Calculations on AgH6LiNaRh (space group F-43m) with vdW-DF3-opt1 yield an electron band mass of 0.85 m_0.
Calculations on Ga2NiSe4 (space group P-42m) with SCAN+rVV10 yield a density of states N(E) averaged over approximately EF ± 0.2 eV of 0.183 states/eV per atom, a degree of spin polarisation around EF of -86.15 % and a highest spin magnetic moment among all atomic sites of 1.283 μ_B.
Calculations on Ba2SrCaO4 (space group P2/m) with PET-MAD-S 1.6+D3(BJ) (machine-learned potential) yield a lowest Γ-point phonon frequency excluding acoustic modes (imaginary reported as negative) of 68.01 cm^-1.
With DFT-LDA, we obtain for CoIrW2 (space group I4/mmm) a density of states N(E) averaged over approximately EF ± 0.2 eV of 0.489 states/eV per atom and a mean Fermi velocity ⟨vF⟩ of 6.508 10⁵ m/s.
With HSE12, we obtain for AsCuMn (space group P4/nmm) ((001)-plane biaxial strain: -3%) (remark: not the ground state; doubtful: it relaxed to a cell whose proportions differ from the given one's by over 8%) a calculated E_gap of 0.00 eV.
Calculations on CTi6 (space group Cmmm) with r2SCAN meta-GGA yield an enthalpy of formation of -0.26 eV/atom.
Calculations on MoNi6Zn (space group P4/mmm) with r²SCAN-L (remark: doubtful: the average over energy may be far from the value at the Fermi level itself, and can even change the other way) yield a density of states N(E) averaged over approximately EF ± 0.2 eV of 0.429 states/eV per atom.
Calculations on PtTiZn (space group P4mm) with PET-OMat-S (machine-learned potential) yield an enthalpy of formation of -0.60 eV/atom.
Calculations on AlGaO8Ta2 (space group Cm) with DFT (PBEsol) yield an average volume per atom of 12.1 A^3/atom.
Calculations on HgKLiS2 (space group I-4m2) with DFT (PBEsol) yield a lowest Γ-point phonon frequency excluding acoustic modes (imaginary reported as negative) of 57.73 cm^-1.
With SCAN+rVV10, we obtain for LaBiO2Te (space group I4mm) an average volume per atom of 21.0 A^3/atom.
Calculations on HfSc2Te4 (space group Cmmm) with r2SCAN meta-GGA yield an average volume per atom of 28.1 A^3/atom.
Calculations on BNaS4Si (space group I-4) with HSE06 hybrid DFT yield a calculated smallest direct gap of 4.570 eV.
Calculations on As2Ba4BrH (space group R-3m) with DFT (PBEsol) (remark: without LO-TO splitting) yield a highest Γ-point phonon frequency of 574 cm^-1.
With mBEEF, we obtain for Pd5Cu (space group P-62m) (remark: doubtful) a density of states N(E) averaged over approximately EF ± 0.2 eV of 1.811 states/eV per atom.
With LAK, we obtain for CoGe3La (space group I4mm) a density of states N(E) averaged over approximately EF ± 0.2 eV of 0.361 states/eV per atom.
With PET-OMat-S (machine-learned potential), we obtain for BAl2PAs2 (space group Immm) (remark: without LO-TO splitting) a highest Γ-point phonon frequency of 337 cm^-1.
With HSE06 hybrid DFT, we obtain for GeRh2Zn (space group P4/mmm) an enthalpy of formation of -0.68 eV/atom.
Calculations on As2Ga3P (space group P63mc) with HSE06 hybrid DFT yield a calculated E_gap of 1.59 eV.
Calculations on InMg2Rh3 (space group Cmmm) (under uniaxial strain of -1.5% in the [100] direction) with r2SCAN meta-GGA yield a lowest Γ-point phonon frequency excluding acoustic modes (imaginary reported as negative) of 88.45 cm^-1.
Calculations on YPb2 (space group Cmcm) (-0.75% biaxial strain in the (100) plane) with HSEsol+SOC yield an average volume per atom of 27.0 A^3/atom. Experiment gives unstrained YPb2 (Cmcm) a volume of 27.77 Å³/atom (diffraction).
Calculations on TiIrRhIn (space group I-4m2) (+0.5% biaxial strain in the (001) plane) with SCAN+rVV10 yield an average volume per atom of 15.3 A^3/atom.
With PET-MAD-S 1.6 (machine-learned potential), we obtain for CuAlGaS3Br (space group Cm) a Voigt–Reuss–Hill shear modulus of 25.31 GPa, a Young's modulus E in the Hill approximation of 64.18 GPa, a maximum phonon frequency at Γ (simulation cell) of 446.9 cm^-1, a mixing energy relative to CuGa2S3Br and CuAl2S3Br in the Cm structure of -2.518 meV/atom, a Hill-averaged Poisson ratio of 0.268 and a longitudinal wave velocity of the polycrystalline aggregate of 4.640 km/s.
Calculations on D022 Ni3V (space group I4/mmm) (under uniaxial strain of +0.8% in the [001] direction) with LAK yield a density of states N(E) averaged over approximately EF ± 0.2 eV of 0.604 states/eV per atom and a mean Fermi velocity ⟨vF⟩ of 2.959 10⁵ m/s.